Computed values

[MACE-MPA-0 (machine-learned potential)] Sn5SeTe4 (space group I4/mmm): shear modulus (VRH average) = 19.98 GPa, E_VRH = 51.08 GPa, elastic tensor component C11 = 64.35 GPa, elastic tensor component C12 = 41.13 GPa, elastic tensor component C13 = 9.45 GPa, elastic tensor component C33 = 96.83 GPa
[EAM (force field)] W (space group Fm-3m) (remark: doubtful: the cell is unstable against strain in DFT): longitudinal wave speed cL in a polycrystal = 3.858 km s⁻¹, aggregate shear-wave velocity VS = 1.996 km s⁻¹, elastic Debye temperature θD = 256.2 K; vs experimental value: W (Im-3m): longitudinal speed of sound 5.22 km/s (polycrystal, 295 K), Debye temperature 315 K (calorimetric, fit at T near theta/2); W (phase not stated): transverse speed of sound 2.909 km/s (80 K, isotropic average from single-crystal elastic constants)
[PBEsol] CsCl-type cesium fluoride (space group Pm-3m): average volume per atom = 23.0 Å3/atom; vs experimental value: CsF (Fm-3m): volume 27.11 Å³/atom (diffraction)
[r²SCAN] orthorhombic Nb1 O6 Pb2 Sc1 (space group Pmm2), -0.8% uniaxial strain along [010]: strain-induced change in total energy = 0.499 meV atom⁻¹, uniaxial normal stress (compression negative) = -1.348 GPa
[PBE] orthorhombic Fe1 Ni3 (space group Pmmn): electronic density of states near the Fermi level (within about 0.2 eV) = 0.891 states/eV per atom, spin polarization P close to the Fermi level = -63.79 %, largest single-site spin moment (m_max) = 2.844 Bohr magnetons, E − E(R-3m) = -63.34 meV atom⁻¹; vs experimental value: Fe1 Ni3 (Pm-3m): ordered moment 2.97 μB (for Fe, neutron diffraction)
[PBEsol] orthorhombic As3 Ga1 In3 N1 (space group Pmm2): bulk modulus = 71 GPa
[r²SCAN] orthorhombic Br1 Cl1 O5 Pb3 W1 (space group Cmcm), -3% biaxial strain in the (010) plane, other dimensions held: orientationally averaged effective hole mass (harmonic average) = 0.748 m₀, average of the two in-plane principal stresses (tension taken as positive) = -5.204 GPa
[r²SCAN] cubic Bi1 Ni1 Sc1 (space group F-43m), on the lattice of ScNiSb: magnetic moment = 0.00 μ_B/atom
[PBE] HfZr2CN2 (space group P3m1), -2% biaxial strain in the (11-20) plane: lattice parameter a = 3.229 Å, c lattice constant = 7.824 Å, density = 9.273 g/cm3, mean nearest-neighbour distance = 2.251 Å, shortest Hf nearest-neighbour distance = 2.244 Å, longest center-to-vertex distance in the Hf coordination polyhedron = 2.316 Å
[PBE] rhombohedral Al2 Ca1 Hf1 O6 (space group R32): theoretical minimum direct energy gap = 3.964 eV
[PBE] beta-Ag8SnSe6, -1.5% biaxial strain in the (001) plane: strain-induced change in total energy = 1.285 meV atom⁻¹, average of the two in-plane principal stresses (tension taken as positive) = -0.543 GPa
[PBEsol] orthorhombic lithium iron arsenate (LiFeAsO4) (space group Pnma), on the lattice of LiFePO4: largest single-site spin moment (m_max) = 3.316 Bohr magnetons
[PET-OMat-S (machine-learned potential)] Zn4SnGeSi2N8 (space group P1), -2% biaxial strain in the (001) plane: strain-induced change in total energy = 9.544 meV atom⁻¹, average of the two in-plane principal stresses (tension taken as positive) = -6.614 GPa
[PBEsol] tetragonal Ba2 Fe1 O6 Ti1 (space group P4/mmm): electronic density of states near the Fermi level (within about 0.2 eV) = 0.170 states/eV per atom, spin polarization P close to the Fermi level = -41.11 %, shear modulus (VRH average) = 107.3 GPa, E_VRH = 264.1 GPa, elastic tensor component C11 = 275.6 GPa, elastic tensor component C12 = 102.2 GPa
[GFN1-xTB (tight binding)] trigonal Al1 Ga1 In1 P3 (space group P3m1): shear modulus (VRH average) = 33.18 GPa, E_VRH = 86.07 GPa, elastic tensor component C11 = 118.5 GPa, elastic tensor component C12 = 47.24 GPa, elastic tensor component C13 = 42.54 GPa, elastic tensor component C33 = 134.7 GPa
[HSE06@PBE] trigonal lanthanum lutetium oxide (LaLuO3) (space group P3m1), +4.5% shear strain between [0001] and [1-100]: theoretical minimum direct energy gap = 6.037 eV; vs experimental value: unstrained LaLuO3 (perovskite, Pnma): optical gap 5.6 eV
[LAK] NiAs-type molybdenum mononitride: electronic density of states near the Fermi level (within about 0.2 eV) = 0.475 states/eV per atom, Fermi-surface average of vF = 6.854 10⁵ m/s
[SevenNet-0 (machine-learned potential)] monoclinic Cu4 Na2 S3 (space group C2/m), +2.4% biaxial strain in the (010) plane, other dimensions held: strain-induced change in total energy = 5.166 meV atom⁻¹, average of the two in-plane principal stresses (tension taken as positive) = 2.006 GPa
[r²SCAN] monoclinic Mo1 Si6 Ta1 W1 (space group Cm): electronic density of states near the Fermi level (within about 0.2 eV) = 0.240 states/eV per atom
[LDA] hexagonal B2 N3 Sc1 (space group P6_3/mcm): lowest zone-center optical phonon frequency (negative if imaginary) = -165.1 cm^-1
[PBEsol] Hf5CN4 (space group R-3m) (remark: doubtful: it includes the strain energy of another functional's geometry): formation energy from the elements = -1.87 eV atom⁻¹
[PBE] VSi4C4Sn (space group Imm2): average volume per atom = 13.3 Å3/atom
[PW91] trigonal In2 N3 Sc1 (space group P3m1) (remark: doubtful): orientationally averaged effective hole mass (harmonic average) = 0.727 m₀
[HSE06] SiC3 (space group P-4m2), +4.5% biaxial strain in the (001) plane: theoretical minimum direct energy gap = 2.595 eV